Calculations on N substituting for O (next to 1 As and 3 H) in NaH4AsO5 (space group P21/m) (10% N) with PBEsol yield a lattice constant a of 5.514 Å, a lattice constant b of 7.182 Å, a lattice constant c of 5.804 Å and a change in volume per atom of 0.764 %.

With r2SCAN, we obtain for VPd9Sn2 (space group P4/mmm) a lattice constant a of 3.961 Å and a lattice constant c of 11.87 Å.

With r2SCAN, we obtain for Ru17PtRh6 (space group C2) a lattice constant a of 10.14 Å, a lattice constant b of 9.383 Å and a lattice constant c of 6.903 Å.

With r2SCAN, we obtain for Ba2GaTe4 (space group P2_1/m) a lattice constant a of 8.190 Å, a lattice constant b of 6.769 Å and a lattice constant c of 9.895 Å.

Calculations on Se incorporated on the As sublattice (site 3 of 4) in Ga7P3As4 (space group R3m) (6.25% Se-doped) with r2SCAN yield a lattice constant a of 3.955 Å, a lattice constant c of 67.61 Å, a mean distance from the doped site to its 4 nearest neighbours of 2.550 Å and a change in volume per atom of 0.717 %.

With r2SCAN, we obtain for Sn incorporated on the Bi sublattice in Sr4PBiO (space group I4mm) (1 in every 5 substituted) a lattice constant a of 4.881 Å, a lattice constant c of 17.36 Å, a mean distance from the doped site to its 9 nearest neighbours of 3.508 Å and a change in volume per atom of 0.092 %.

Calculations on Sb substituting for Bi in Mg4Ag5Bi (space group P4/mmm) (1 in 4) with r2SCAN yield a lattice constant a of 3.368 Å, a lattice constant c of 16.96 Å, a mean distance from the doped site to its 14 nearest neighbours of 3.298 Å and a change in volume per atom of -0.475 %.

With r2SCAN, we obtain for Au incorporated on the Hg sublattice (4-fold site) in Cs5Hg19 (space group I4/m) (1 in every 19 substituted) a lattice constant a of 11.97 Å, a lattice constant c of 11.06 Å, a mean distance from the doped site to its 4 nearest neighbours of 2.908 Å and a change in volume per atom of -1.352 %.

Calculations on I incorporated on the S sublattice (site 1 of 7) in Hf3ZrS7Se (space group P3m1) (1 in every 28 substituted) with r²SCAN+D3(BJ) yield a lattice constant a of 3.656 Å, a lattice constant c of 24.02 Å, a mean distance from the doped site to its 3 nearest neighbours of 2.960 Å and a change in volume per atom of 1.653 %.

With r2SCAN, we obtain for Bi2Sb4O8BrCl (space group I4/mmm) a lattice constant a of 5.421 Å, a lattice constant c of 18.17 Å, a density of 7.143 g/cm³, a mean distance to the nearest neighbour of 2.353 Å and a mean distance from Bi to its 8 nearest neighbours of 2.450 Å.

With PBEsol, we obtain for FeCo2InN (space group P4/mmm) a lattice constant a of 3.796 Å and a lattice constant c of 3.808 Å.

With r²SCAN+D3(BJ), we obtain for Bi substituting for Re (site 1 of 2) in MoReS2Te2 (space group P3m1) (1 in 6) a lattice constant a of 3.416 Å, a lattice constant c of 26.16 Å, a mean distance from the doped site to its 3 nearest neighbours of 2.668 Å and a change in volume per atom of 4.498 %.

Calculations on Zr3Pd12In (space group P4/mmm) with r2SCAN yield a lattice constant a of 3.999 Å and a lattice constant c of 15.98 Å.

With r2SCAN, we obtain for In incorporated on the Si sublattice in CoSi4 (space group I4/mmm) (1 in every 20 substituted) a lattice constant a of 3.753 Å, a lattice constant c of 10.18 Å, a mean distance from the doped site to its 8 nearest neighbours of 2.679 Å and a change in volume per atom of 2.913 %.

Calculations on Mn incorporated on the Ir sublattice in V6IrNi (space group Pm-3) (1 in every 4 substituted) with r2SCAN yield a lattice constant a of 4.685 Å, a mean distance from the doped site to its 12 nearest neighbours of 2.583 Å and a change in volume per atom of -1.006 %.

Calculations on P substituting for Ni in LaNiO3 (space group R-3c) (1 in 8) with r2SCAN yield a lattice constant a of 5.466 Å, a lattice constant c of 13.10 Å, a mean distance from the doped site to its 6 nearest neighbours of 1.726 Å and a change in volume per atom of 1.644 %.

Calculations on B substituting for C in Ge2Si7C (space group Imm2) (1 in 5) with r2SCAN yield a lattice constant a of 3.712 Å, a lattice constant b of 3.757 Å, a lattice constant c of 26.66 Å, a mean distance from the doped site to its 4 nearest neighbours of 2.194 Å and a change in volume per atom of 0.516 %.

Calculations on C incorporated on the N sublattice (site 5 of 6) in HfZr4NbN6 (space group P3m1) (1 in every 18 substituted) with r2SCAN yield a lattice constant a of 3.223 Å, a lattice constant c of 15.73 Å, a mean distance from the doped site to its 6 nearest neighbours of 2.209 Å and a change in volume per atom of 0.452 %.

Calculations on La2Au3ZnGa4 (space group P-4m2) with r2SCAN yield a lattice constant a of 4.401 Å and a lattice constant c of 10.61 Å.

Calculations on ScAg8Zn2 (space group C2/m) with r2SCAN yield a lattice constant a of 14.60 Å, a lattice constant b of 4.007 Å, a lattice constant c of 6.726 Å, a density of 9.249 g/cm³, a mean distance to the nearest neighbour of 2.769 Å and a β of the conventional cell of 108.6 °.

With PBEsol, we obtain for Al incorporated on the Ga sublattice (site 2 of 2) in trigonal PuGa3 (1 in every 24 substituted) a lattice constant a of 6.007 Å, a lattice constant c of 28.21 Å, a mean distance from the doped site to its 12 nearest neighbours of 2.944 Å and a change in volume per atom of 0.027 %.

With r2SCAN, we obtain for Se incorporated on the N sublattice in Yb2CN2O2 (space group P-3m1) (1 in every 8 substituted) a lattice constant a of 3.693 Å, a lattice constant c of 8.392 Å, a mean distance from the doped site to its nearest neighbour of 1.715 Å and a change in volume per atom of 5.687 %.

Experiment gives Zr3O (R-3c) a = 5.63, c = 15.592 Å (diffraction). With r2SCAN, we obtain for Zr3O (space group R-3c) a lattice constant a of 5.658 Å and a lattice constant c of 15.58 Å.

Calculations on Ge incorporated on the As sublattice in BaIr2BAs (space group I4mm) (1 in every 5 substituted) with r2SCAN yield a lattice constant a of 3.998 Å, a lattice constant c of 12.14 Å, a mean distance from the doped site to its 4 nearest neighbours of 2.465 Å and a change in volume per atom of -0.065 %.

With PBEsol, we obtain for Sn incorporated on the Pt sublattice in Cr3PtN (space group Pm-3m) (14.3% Sn-doped) (remark: doubtful) a lattice constant a of 3.808 Å, a mean distance from the doped site to its 12 nearest neighbours of 2.800 Å and a change in volume per atom of 1.559 %.

With PBEsol, we obtain for Ga3Bi (space group P6_3/mmc) a lattice constant a of 6.554 Å, a lattice constant c of 4.681 Å, a density of 7.976 g/cm³, a mean distance to the nearest neighbour of 2.964 Å and a shortest distance between two atoms of 2.916 Å.

In the lab, BaGe2P2 (P42mc) shows a = 7.618, c = 8.5 Å (single crystal, X-ray diffraction). With r2SCAN, we obtain for BaGe2P2 (space group P4_2mc) a lattice constant a of 7.661 Å and a lattice constant c of 8.538 Å.

Calculations on Hf2S2SeTe (space group Pm) with r²SCAN+D3(BJ) yield a lattice constant a of 6.350 Å, a lattice constant b of 3.731 Å and a lattice constant c of 6.446 Å.

With PBEsol, we obtain for Ba2EuReO6 (space group Fm-3m) (remark: not the ground state) a lattice constant a of 8.422 Å, a density of 7.882 g/cm³, a mean distance to the nearest neighbour of 2.174 Å and a shortest distance between two atoms of 1.927 Å.

Calculations on Pt incorporated on the Zn sublattice in ilmenite-type ZnSiO3 (space group R-3) (25% Pt-doped) with HSE06 yield a lattice constant a of 4.755 Å, a lattice constant c of 14.28 Å, a mean distance from the doped site to its 3 nearest neighbours of 2.155 Å and a change in volume per atom of 3.836 %.

Calculations on Co incorporated on the Ni sublattice in L21 ScNi2Al (1 in every 16 substituted) with r2SCAN yield a lattice constant a of 6.003 Å, a mean distance from the doped site to its 8 nearest neighbours of 2.588 Å and a change in volume per atom of -0.239 %.

Calculations on Pd5CuAl6 (space group P2/m) with PBEsol yield a lattice constant a of 4.278 Å, a lattice constant b of 6.049 Å and a lattice constant c of 6.766 Å.